DFT results

Crystal & Symmetry & Case & Functional & Remark & Work function Φ [eV] & experiment \\
\hline
ordered WGe$_{0.5}$Si$_{0.5}$(11$\bar{2}$0) surface & P$\bar{6}$m2, #187 & film thickness 9.4 Å & r2SCAN meta-GGA & - & 4.58 & - \\
tungsten disulphide (WS$_2$) & - & $\mathrm{Cl_{S}}$ center in a sheet, in-plane biaxial strain ε = -2%, substitution fraction 1/24 & GGA-PBE & doubtful & 3.99 & - \\
gold (Au) & I4/mmm, #139 & (001) face, film thickness 5.7 Å & GGA-PBE & - & 4.80 & Au (fcc, Fm-3m): work function 5.47 eV (single crystal, (001) face) \\
PtPdSi$_4$(11$\bar{2}$0) surface & R$\bar{3}$m, #166 & film thickness 8.7 Å & GGA-PBEsol & - & 4.64 & - \\
MoRu & P-6m2 & (11-20) surface, 6.8 Å film & GGA-PBE & - & 4.21 & - \\
LaAu(010) surface & Cmcm, #63 & film thickness 17.0 Å & GGA-PBEsol & - & 2.73 & - \\
ferrous selenide (FeSe) & P4/nmm, #129 & isolated sheet, N = 3 layers & DFT-LDA & doubtful & 4.59 & FeSe (P4/nmm): work function 5.05 eV (on the (001) face, by laser photoemission, on a cleaved crystal) \\
VOTe & Cmmm & (100) surface, 6.4 Å film & GGA-PBE & - & 5.07 & - \\
TaWMo$_2$Si$_8$(010) surface & Cmm2, #35 & film thickness 7.9 Å & GGA-PBEsol & - & 4.42 & - \\
TiSnS$_2$Se$_2$ & - & isolated sheet & GGA-PBEsol & doubtful & 5.69 & - \\
Ni$_3$Fe(100) surface & I4/mmm, #139 & film thickness 7.1 Å & DFT-LDA & - & 4.63 & - \\
beta-SbO2 & C2/c & (001) surface, 3.9 Å film & PBE+rVV10L & - & 6.07 & - \\
MnP-type palladium monosilicide(010) surface & - & film thickness 5.2 Å & GGA-PBEsol & - & 4.65 & - \\
zirconium silicon telluride (ZrSiTe) & P4/nmm, #129 & (100) face, film thickness 7.4 Å & GGA-PBEsol & - & 4.49 & - \\
TaS2 & - & sheet & DFT-LDA & - & 6.15 & - \\
PtSeTe(11$\bar{2}$0) surface & P3m1, #156 & film thickness 11.8 Å & r2SCAN meta-GGA & - & 5.07 & - \\